First-principles data

Task: estimate the MS2 result for CsGaTeS (Cc).
Answer: theoretical VBM–CBM gap 2.55 eV

Task: estimate the DFT-PBEsol result for the (11-20) surface of CoNiSi4 (R-3m) (7.5 Å film).
Answer: theoretical VBM–CBM gap 0.00 eV

Experiment gives SiO2 (phase not stated) a band gap of 9.0 eV (indirect).
Q: What does HSE06@PBE give for SiO2 (P6222)?
A: The theoretical VBM–CBM gap is 7.45 eV.

Task: estimate the DFT (r2SCAN) result for the (11-20) surface plane of In5N2As3 (R3m) (5.9 Å film).
Answer: theoretical VBM–CBM gap 0.54 eV

Measurements on bulk AgGaS2 (I-42d) find a band gap of 2.7 eV (77 K, photoluminescence excitation).
Task: estimate the PBE0@PBE result for the (110) surface plane of tetragonal silver gallium disulfide (8.0 Å film).
Answer: theoretical VBM–CBM gap 3.63 eV

Q: What does DFT-PBEsol give for TlAlPSb (P3m1)?
A: The theoretical VBM–CBM gap is 0.00 eV.

Q: What does DFT-PBEsol give for the (11-20) surface of MgCd3Se2Te2 (P3m1) (9.0 Å film)?
A: The theoretical VBM–CBM gap is 1.61 eV.

Q: What does HSE06+D3(BJ) give for the (010) surface of In2GaAs2Sb (Imm2) (6.4 Å film)?
A: The theoretical VBM–CBM gap is 0.78 eV.